First-principles data

* Ca4BiTe2Br (space group I4/mmm), at 1.5 GPa: PBEsol0 average volume per atom 30.1 Å³ per atom
* rhombohedral PtTe (space group No. 166), ε_biax = -1.6% in the (0001) plane: HSE06+D3(BJ) average volume per atom 21.0 Å³ per atom; vs experiment: unstrained PtTe (R-3m): volume = 22.65 Å³/atom (diffraction)
* trigonal CsRbTeF6 (space group No. 143), ε_biax = +0.5% in the (0001) plane: r²SCAN average volume per atom 18.9 Å³ per atom
* tetragonal HgCd3Te4 (space group No. 121): PET-OMAD-S (machine-learned potential) average volume per atom 34.4 Å³ per atom
* ZnO, ε_biax = -2.25% in the (10-10) plane: PBEsol average volume per atom 11.5 Å³ per atom; vs experiment: unstrained ZnO (P63mc): volume = 11.90 Å³/atom (298 K, diffraction)
* tetragonal Sr2Au (space group No. 139): r²SCAN average volume per atom 35.9 Å³ per atom
* trigonal PtZn2 (space group No. 164): r²SCAN average volume per atom 14.6 Å³ per atom
* BaMg3La2 (space group P4/mmm), -3% uniaxial strain along [110]: r²SCAN+D3(BJ)-ATM+SOC average volume per atom 33.4 Å³ per atom
* tetragonal Ga3BN2P2 (space group No. 115): r²SCAN average volume per atom 13.4 Å³ per atom
* tetragonal MgCu4P2 (space group No. 136), ε_biax = -1.6% in the (001) plane: HSE06 average volume per atom 13.7 Å³ per atom
* orthorhombic Ti4Mo3Cu (space group No. 47): r²SCAN average volume per atom 15.4 Å³ per atom
* LaRhNiZn (space group R3m): r²SCAN+SOC average volume per atom 19.2 Å³ per atom
* tetragonal Sc3Ru2Si (space group No. 123): optPBE-vdW average volume per atom 17.0 Å³ per atom
* hexagonal Cd2MnO3 (space group No. 186): r²SCAN (remark: not the ground state) average volume per atom 15.2 Å³ per atom
* tetragonal Ru3Pt2Ni (space group No. 123), ε_biax = -0.75% in the (100) plane: HSE06 average volume per atom 13.3 Å³ per atom
* 2H-TaS2 (space group No. 194): rVV10 average volume per atom 19.8 Å³ per atom; vs experiment: volume = 19.18 Å³/atom (diffraction)
* orthorhombic LaGe5 (space group No. 71): SOGGA11 average volume per atom 21.2 Å³ per atom
* monoclinic InGaAl2N4 (space group No. 8): r²SCAN average volume per atom 11.9 Å³ per atom
* tetragonal Li2RbPS4 (space group No. 121): r²SCAN+D4 average volume per atom 22.2 Å³ per atom
* CsCu2VS4 (space group Ama2): r²SCAN average volume per atom 24.2 Å³ per atom
* B19 VPt (space group No. 51): MACE-MPA-0 (machine-learned potential) average volume per atom 14.3 Å³ per atom; vs experiment: VPt (P4/mmm): volume = 14.08 Å³/atom (diffraction)
* AgCuPS4 (space group I-4), -1.5% biaxial strain in the (001) plane: r²SCAN average volume per atom 21.5 Å³ per atom
* ScIn3Se6 (space group R3): PBEsol average volume per atom 25.0 Å³ per atom
* rhombohedral YNiMnZn (space group No. 160): vdW-DF-C09 average volume per atom 17.0 Å³ per atom
* monoclinic In3PAsSb (space group No. 8): PET-OMat-S (machine-learned potential) average volume per atom 30.7 Å³ per atom
* hcp Cd, P = 3 GPa: optB86b-vdW average volume per atom 20.7 Å³ per atom; vs experiment: Cd (P63/mmc) at ambient pressure: volume = 21.59 Å³/atom (diffraction)
* B3P2Sb (space group P3m1), -0.5% biaxial strain in the (0001) plane: PBEsol average volume per atom 13.5 Å³ per atom
* tetragonal CuAuSn (space group No. 139): r²SCAN average volume per atom 18.1 Å³ per atom
* tetragonal BeCdHg2Te4 (space group No. 82): PET-OMat-S (machine-learned potential) average volume per atom 32.5 Å³ per atom
* hexagonal-diamond Ge, uniaxial [1-100] strain of +1.5%: PBEsol average volume per atom 23.0 Å³ per atom; vs experiment: unstrained Ge (Fd-3m): volume = 22.63 Å³/atom (diffraction)
* monoclinic V3S2Se3Te (space group No. 8): HSE06+D3(BJ) average volume per atom 18.7 Å³ per atom
* rhombohedral TeO3 (space group No. 167), uniaxial [0001] strain of +3%: r²SCAN+D3(BJ) average volume per atom 11.4 Å³ per atom; vs experiment: unstrained TeO3 (R-3c): volume = 11.27 Å³/atom (diffraction)